Calculated properties

At the revPBE level, an isolated sheet of S1 Se1 Zr1 shows an electron affinity of 5.07 eV.
At the LDA level, hexagonal Ge1 Si1 [No. 187] ((101̄0) biaxial strain, ε = +0.8%) (remark: without LO-TO splitting) shows a highest zone-center phonon of 488 cm⁻¹. In experiments on Si0.5Ge0.5 (diamond-type random alloy, Fd-3m), the highest zone-centre phonon is 490 cm⁻¹ (film, 300 K, Raman scattering).
According to GGA-PBE, ScGaAl2O6 [R3] (remark: without LO-TO splitting) has a highest zone-center phonon of 669 cm⁻¹.
According to LDA, ScTaO4 [P-4m2] (at 4 GPa) has a volume of 10.0 Å³ per atom.